At the r2SCAN meta-GGA level, Co5IrTa2 (space group Amm2, No. 38) shows a density of states within about 0.2 eV of the Fermi level of 0.739 states/eV per atom.

At the r2SCAN meta-GGA level, WP (space group P-6m2, No. 187) (at a pressure of 2.5 GPa) shows a density of states within about 0.2 eV of the Fermi level of 0.360 states/eV per atom and a mean Fermi velocity of 7.033 10⁵ m/s.

According to r2SCAN meta-GGA, monoclinic LiBO2 ((001) in-plane biaxial strain of -1%) has a lattice constant a of 5.770 Å, a lattice constant b of 4.314 Å, a lattice constant c of 6.431 Å, a density of 2.254 g/cm³, a mean distance to the nearest neighbour of 1.491 Å and a shortest distance from Li to its first shell of neighbours of 1.922 Å. As measured, LiBO2 (monoclinic, infinite BO2 chains, P21/c) has a = 5.853, b = 4.346 Å (single crystal, P2_1/c setting, single-crystal XRD, on the paper's own axes). As measured, unstrained LiBO2 (P21/c) has a density of 2.18 g/cm³.

According to MACE-MPA-0 (machine-learned potential), CoIrSi2 (space group Pmc21, No. 26) (remark: without LO-TO splitting) has a highest zone-center phonon frequency of 412 cm-1.

At the PBE+D3(BJ) level, CdCl2 (space group R-3m) (-0.75% uniaxial strain along [1-100]) shows an energy relative to the unstrained cell of 0.253 meV/atom and a uniaxial stress, positive in tension of -0.321 GPa.

According to LAK, Ta2O5 (space group Cm, No. 8) (+2.25% shear deformation between [001] and [010]) has a calculated smallest direct gap of 3.861 eV. Experimentally, unstrained Ta2O5 (Amm2) has a band gap of 4.0 eV (powder, diffuse reflectance).

At the MACE-MPA-0 (machine-learned potential) level, AgLi2Sb (space group Fm-3m) shows an elastic constant C11 of 43.19 GPa, an elastic constant C12 of 46.78 GPa and an elastic constant C44 of 38.32 GPa.

According to GGA-PBE, ZnGeCS (space group Pmm2) has a volume of 16.2 Å³/atom.

According to AM05, zinc-blende ZnTe has a hole mass (harmonic mean over directions) of 0.187 m_e. Experimentally, it has a hole mass of 0.6 m_e (300 K).

At the MACE-MPA-0 (machine-learned potential) level, BiAuO2 (space group P3m1, No. 156) (remark: doubtful: it relaxed to a cell whose proportions differ from the given one's by over 8%; without LO-TO splitting) shows a highest zone-center phonon frequency of 358 cm-1.

At the PBE0@PBE level, Mo2SSe2Te (space group P3m1, No. 156) shows a calculated smallest direct gap of 1.989 eV.

According to PBE+D3(BJ), ReSSe (space group P63mc, No. 186) has an elastic constant C33 of 65.19 GPa and an elastic constant C44 of 19.68 GPa.

At the GGA-PBEsol level, MoVTaSi6 (space group P2, No. 3) ((001) in-plane biaxial strain of -2.4%) shows a density of states within about 0.2 eV of the Fermi level of 0.351 states/eV per atom.

At the GGA-PBE level, Ti3Nb3C4 (space group P-3m1) (at 5 GPa) shows a density of states within about 0.2 eV of the Fermi level of 0.417 states/eV per atom.

At the MACE-MPA-0 (machine-learned potential) level, W2HfCN2 (space group P-3m1, No. 164) shows a formation energy of -0.62 eV/atom.

At the MACE-MPA-0 (machine-learned potential) level, AuAg2In (space group P-6m2) shows a bulk modulus of 73 GPa.